compound; space group; system; experiment; functional; volume [Å³/atom]
rhombohedral RbTbTe2; R-3m; -; -; DFT-PBE; 38
monoclinic OsN2F4; C2/m; -; -; DFT-r2SCAN; 16
cubic Cs3In6Cl; Pm-3m; -; -; DFT-r2SCAN; 38
orthorhombic CaMgSi (calcium magnesium silicide); Pnma; -; volume = 22.93 Å³/atom (296 K, diffraction); DFT-PBE; 23
orthorhombic LiNbO3 (lithium niobate); Cmme; -; LiNbO3 (R3c): volume = 10.61 Å³/atom (293 K, diffraction); DFT-r2SCAN; 18
tetragonal Sc2Pt4InAl; P4/mmm; -; -; DFT-PBE; 17
orthorhombic RbAgO2; Cmcm; -; -; DFT-r2SCAN; 21
cubic K2O (potassium oxide); Fd-3m; -; K2O (Fm-3m): volume = 22.22 Å³/atom (diffraction); DFT-HSE06; 31
tetragonal Tl2AgPTe4; I-42m; -; -; r2SCAN+rVV10; 31
AgMnCrO4; Imma; -; -; DFT-r2SCAN; 11
YNiZn; P63/mmc; -; -; DFT-r2SCAN; 18
monoclinic Cs5Fe2P4; C2; -; -; DFT-r2SCAN; 36
tetragonal La5Ru2Sn; I4/mcm; -; -; DFT-PBE; 29
tetragonal Fr2InBr5; P4/mmm; -; -; r2SCAN+rVV10; 41
CsSrSF; P4/nmm; -; -; DFT-r2SCAN; 27
La2Ta2O7Br2; C2/m; -; -; DFT-HSE06; 16
orthorhombic K2Na2PdSe4; Cmmm; -; -; r2SCAN+rVV10; 26
monoclinic TlCdO2Cl; C2/m; -; -; DFT-HSE06; 18
monoclinic RbTlO; C2/m; -; -; DFT-HSE06; 26
trigonal WBe2C2; P-3m1; -; -; DFT-r2SCAN; 8
monoclinic TlAgTe; P2_1/m; -; TlAgTe (Pnma): volume = 27.44 Å³/atom (diffraction); r2SCAN+rVV10; 28
tetragonal Os2Al3; I4/mmm; spin polarization neglected; -; DFT-r2SCAN; 14
LuFe2O4; P2/m; -; LuFe2O4 (R-3m): volume = 12.34 Å³/atom (diffraction); r2SCAN+U+rVV10; 12
HfFeSb; F-43m; -; -; DFT-r2SCAN; 19